Calculations on Cu8O2SeS (F-43m, cubic) with PBE yield a harmonic average of the effective mass of holes over crystal directions of 0.516 m0.
With LDA, we obtain for the Hg_Ga defect (site 1 of 4) in ordered In0.2Ga0.8As (R3m, rhombohedral) (1 out of 16) (remark: doubtful) a total magnetic moment per cell of 0.001 μ_B and a largest single-site spin moment (m_max) of 0.000 μ_B.
Calculations on the (001) HfZr2N3 surface (I4/mmm, tetragonal) (film 20.6 angstroms in thickness) with r2SCAN yield a D(E) averaged from about 0.2 eV below to about 0.2 eV above EF of 0.330 states/eV per atom.
With PBE, we obtain for the (110) rocksalt YN surface (film 10.4 angstroms in thickness) a calculated Eg^dir of 0.676 eV. In the lab, bulk YN (Fm-3m) shows a smallest direct gap of 1.45 eV (powder, optical absorption edge).
Calculations on Ga2Al2GeO8 (C2/m, monoclinic) with HSE06@PBE yield a calculated Eg of 4.94 eV.
Calculations on rhombohedral WS2 with r2SCAN+D3(BJ) yield a unit cell dimension a of 3.169 angstrom and a lattice parameter c of 18.58 angstrom. In experiments on it, a = 3.162, c = 18.5 Å (3R).
With PBE, we obtain for the Ti_Zr[0] defect in ordered PbZr0.5Ti0.5O3 (Imm2, orthorhombic) (vs. pure elements, 40 atoms/cell) a defect formation enthalpy ΔHf of 0.82 eV.
With PBEsol, we obtain for the Ag_Mn defect in MnZnS2 (P3m1, trigonal) (1 out of 9) (remark: not the ground state; doubtful) an energy of substitution of 0.12 eV.
Calculations on the (111) surface of diamond-cubic Ge (Fd-3m) (16.4 Å film, hydrogen-capped) with PBE+D3(BJ) yield a calculated Eg^dir of 0.309 eV.
With LDA, we obtain for Ba2ZrTiO6 (Fm-3m) (remark: doubtful: it includes the strain energy of another functional's geometry) an E_mix (ref. BaTiO3 and BaZrO3, both Pm-3m) of -4.187 meV per atom.
Calculations on ordered Hf0.5Zr0.5SSe (P3m1, trigonal) with HSE06 yield a calculated max. energy gap near EF of 1.153 eV and a calculated energy separation between the highest filled and lowest empty states of 1.153 eV.
Calculations on ordered Sn0.125Ge0.25Si0.625 (P3m1, trigonal) with TPSS yield a D(E) averaged from about 0.4 eV below to about 0.4 eV above EF of 0.103 states/eV per atom.
Calculations on the (001) ordered Sn0.5Ge0.5O2 surface (P21/c, monoclinic) (film 5.0 angstroms in thickness) with SevenNet-l3i5 (machine-learned potential) yield a surface formation energy of 1.02 J/m².
With PBE, we obtain for Ni3PSn2Cl (R3m, rhombohedral) a unit cell dimension a of 5.505 angstrom and a lattice parameter c of 13.57 angstrom.
With HSE06@PBE, we obtain for a two-dimensional (2D) nanosheet of Pd3P2S8 (P-3m1, trigonal) (3L) an E_vac − E_VBM of 7.14 eV.
Calculations on the (110) surface of zinc-blende HgSe (F-43m) (8.7 Å film) with PET-MAD-S 1.6+D3(BJ) (machine-learned potential) yield a surface formation energy of 0.31 J/m².